## SnTeS4 in P-1
GW (G0W0 from r2SCAN) results
theoretical smallest direct gap: 1.536 eV

## Cd6 S2 Se1 Te3 in No. 156
evGW0@r2SCAN results
theoretical smallest direct gap: 1.083 eV

## Cd1 S7 Zn6 in No. 160
r²SCAN results
theoretical smallest direct gap: 2.129 eV

## Ag3TlZrS4 in P-43m, -0.5% biaxial strain in the (001) plane
DD-PBE0 results
theoretical smallest direct gap: 3.659 eV

## Ga1 H1 Si1 Sr1 in No. 156, -1.2% biaxial strain in the (10-10) plane
evGW0@r2SCAN results
theoretical smallest direct gap: 1.766 eV

## thortveitite-type indium digermanate, +1.5% shear strain between [001] and [010]
Hartree-Fock results
theoretical smallest direct gap: 12.84 eV
experiment: unstrained In2Ge2O7 (C2/m): band gap = 4.43 eV

## La1 N2 O1 Ta1 in No. 69, +1.5% uniaxial strain along [100]
MGGAC results
theoretical smallest direct gap: 1.240 eV
experiment: unstrained La1 N2 O1 Ta1 (alloy, Imma): band gap = 2.0 eV (optical measurement)

## Cd1 F6 Ni1 in No. 148
MN12-SX results
theoretical smallest direct gap: 4.364 eV

## Al1 Ga3 Se3 Te1 in No. 156, at 4 GPa
r2SCANh results
theoretical smallest direct gap: 1.645 eV

## Ag1 Ba1 Se3 Y1 in No. 63
TASK results
theoretical smallest direct gap: 2.689 eV

## B2 P1 Sb1 in No. 160
DD-r2SCANH results
theoretical smallest direct gap: 1.708 eV

## Al1 Ga4 P5 in No. 119, at 6 GPa
DD-r2SCANH results
theoretical smallest direct gap: 2.250 eV
median energy of the optical transitions: 5.700 eV